DFT results

We ran r²SCAN+D4 on Bi2IBr in C2/m and found that its calculated lowest direct bandgap is 1.13 eV. Measurements on BiBr0.5I0.5 (alloy, C2/m) find a band gap of 0.1 eV (77 K, laser ARPES on cleaved).
When Li<sub>2</sub>SiTeO<sub>6</sub> in P-31c, no. 163 is calculated with DFT-HSE06, the calculated lowest direct bandgap is 5.55 eV.
When GaS in Pnnm, no. 58 is calculated with DFT-HSE06, the calculated lowest direct bandgap is 2.93 eV. Experimentally, GaS (P63/mmc) has a smallest direct gap of 2.92 eV (modulated reflectance at room temperature).
We ran DFT-HSE06 on CsNaZnO<sub>2</sub> in C2/c, no. 15 and found that its calculated lowest direct bandgap is 3.80 eV.
We ran DFT-HSE06 on Sb<sub>3</sub>O<sub>4</sub>Cl in P2/c, no. 13 and found that its calculated lowest direct bandgap is 4.03 eV.
When NaAgF<sub>4</sub> in I4/mcm, no. 140 is calculated with DFT-HSE06, the calculated lowest direct bandgap is 3.50 eV.
When CrWSi4N8 in P-6m2 is calculated with DFT-HSE06, the calculated lowest direct bandgap is 0.94 eV.
We ran DFT-HSE06 on RbBi<sub>2</sub>F<sub>7</sub> in C2/m, no. 12 and found that its calculated lowest direct bandgap is 6.44 eV.
When NaFe<sub>3</sub>O<sub>2</sub>N<sub>2</sub> in P2<sub>1</sub>, no. 4 is calculated with DFT-r2SCAN, the calculated lowest direct bandgap is 0.89 eV.
We ran r²SCAN+rVV10 on Bi<sub>2</sub>Th<sub>3</sub>O<sub>7</sub>Se<sub>2</sub> in R-3m, no. 166 and found that its calculated lowest direct bandgap is 1.74 eV.
We ran DFT-PBE on AlOBr in Pca2<sub>1</sub>, no. 29 and found that its calculated lowest direct bandgap is 3.03 eV.
When Ag2O3 in Fdd2 is calculated with DFT-HSE06, the calculated lowest direct bandgap is 1.96 eV.